DFT results

AgAu in R-3m, #166, (10-10) slab, 6.8 Å film / DFT (PBE) / average nearest-neighbor distance 2.838 angstrom / slab thickness between the outermost nuclei 5.623 angstrom / shortest interatomic contact 2.819 angstrom
CGeSi4 in Pm, #6, Ga-on-Si substitution (site 7 of 8), 1 in 24 / DFT (PBEsol) / cell parameter a 7.461 angstrom / b 3.201 angstrom / cell parameter along the c axis 8.482 angstrom / average nearest-neighbor distance at the doped site 2.038 angstrom / relative change in volume per atom 0.823 %
CoMnP2, film with its surfaces parallel to the (010) planes, about 10 Å thick (on the ordered crystal's own axes), with Sb for the outermost P / DFT (PBE) / net magnetic moment μ 0.44 Bohr magnetons per atom
Ge2LiN3 in Cmc21, #36, (110) slab, 9.6 Å film / DFT (r2SCAN) / ionisation energy 5.86 eV
1T-HfS2 in P-3m1, #164 / PBE+D3(BJ) / cell parameter a 3.607 angstrom / cell parameter along the c axis 5.760 angstrom [expt.: a = 3.64 Å (hexagonal)]
ε-H2Hf in I4/mmm, #139, neutral vacancy on the H sublattice, 24-atom cell / DFT (PBEsol) / electronic density of states near the Fermi level (within about 0.4 eV) 0.204 states/eV per atom
IrO4W in Cmmm, #65, (100) slab, 13.1 Å film / DFT (r2SCAN) / work function 5.88 eV
HLi4N in I41/a, #88, (110) slab, 3.4 Å film / HSE06@PBE / computed band gap 2.28 eV
In3Te4 in R-3m, #166, isolated sheet, 1 layer / PBE+D3(BJ) / computed band gap 0.00 eV
PtGe4 in P4/nbm, (101) surface, 3.8 Å film / DFT (PBE) / work function 4.15 eV
NbRu4TaTi2 in P4/mmm, #123 / DFT (PBEsol) (remark: doubtful) / electronic density of states near the Fermi level (within about 0.4 eV) 0.803 states/eV per atom
wurtzite BP in P63mc, #186 / hybrid DFT (HSE06) / computed lowest direct bandgap 3.655 eV [expt.: BP (F-43m): smallest direct gap = 4.25 eV (film, photo- and electroreflectance)]
InS in Pnnm, #58, (010) slab, 21.4 Å film / PBEsol+D3 (remark: doubtful: it includes the strain energy of another functional's geometry) / E_surf 1.01 J/m^2
AgCuZn2 in P4/mmm, (110) surface, 8.5 Å film / PBE+D3 / work function 4.60 eV
C2GeSi2Sn in P3m1, #156, Ga-on-Si substitution (next to 4 Ge), 25% Ga / DFT (LDA) / electronic density of states near the Fermi level (within about 0.4 eV) 0.162 states/eV per atom
RuCoSi2 in P21, (001) surface, 13.7 Å film / DFT (PBEsol) / E_surf 2.11 J/m^2